PBE+D3 run on hexagonal Mn5Si3 (P63/mcm) finished: spin magnetic moment of Mn = 2.34 Bohr magnetons [observed: ordered moment 2.3 μB (for Mn, the largest of the sites' moments)]
PBE0 run on rock-salt MnO (Fm-3m) finished: formation energy = -1.9 eV atom⁻¹ [observed: formation enthalpy -385.1 kJ/mol, or -1.996 eV/atom (cubic, 298 K)]
HSE06 run on monoclinic lithium carbonate (remark: of the electrons alone, at long wavelengths) finished: index of refraction (n) = 1.51, birefringence magnitude = 0.139 [observed: refractive index 1.43 (monoclinic, at 589 nm, lower of two listed values)]
optB86b-vdW run on cubic perovskite cesium calcium chloride finished: formation energy = -2.5 eV atom⁻¹
r2SCAN+U run on KV₄O₁₀ (Cmcm) finished: unit cell dimension a = 3.645 Å, b lattice parameter = 11.515 Å, unit-cell parameter c = 18.982 Å [observed: a = 3.678, b = 11.612, c = 18.633 Å (diffraction, on the paper's own axes)]
r2SCAN+rVV10 run on colquiriite lithium calcium aluminum fluoride finished: isotropic modulus of rigidity = 39.8 GPa, polycrystalline Young's modulus E = 102 GPa, ν (polycrystalline) = 0.281, elastic stiffness coefficient c11 = 128 GPa, elastic stiffness coefficient c12 = 48.4 GPa, elastic stiffness coefficient c13 = 57.5 GPa [observed: Young's modulus 96 GPa (trigonal, 300 K)]
r2SCAN run on Na2ZnGe2Se6 (I4/mcm) finished: unit cell dimension a = 7.853 Å, unit-cell parameter c = 18.868 Å [observed: a = 7.757, c = 18.734 Å (293 K, diffraction)]
optB86b-vdW run on scheelite-type CaMoO4 (I41/a) finished: elastic stiffness coefficient c33 = 127 GPa, elastic stiffness coefficient c44 = 35.3 GPa, elastic stiffness coefficient c66 = 43.6 GPa [observed: C33 126 GPa (single crystal, 293 K), C44 36.9 GPa (single crystal, 293 K), C66 46.1 GPa (single crystal, 293 K)]
HSE06+D3 run on alpha-BaZn₂As₂ finished: calculated smallest direct gap = 0.71 eV
BLYP run on Heusler Ni₂VSn finished: spin magnetic moment of V = 1.22 Bohr magnetons
HSE06, corrected for spin-orbit coupling run on Tl₂TeBr₆ (P4/mnc) finished: calculated smallest direct gap = 2.71 eV [observed: optical gap 2.06 eV (optical)]
SCAN run on Heusler Ru2MnSi (Fm-3m) (remark: in its own antiferromagnetic order) finished: net spin moment = 0.0 Bohr magnetons per atom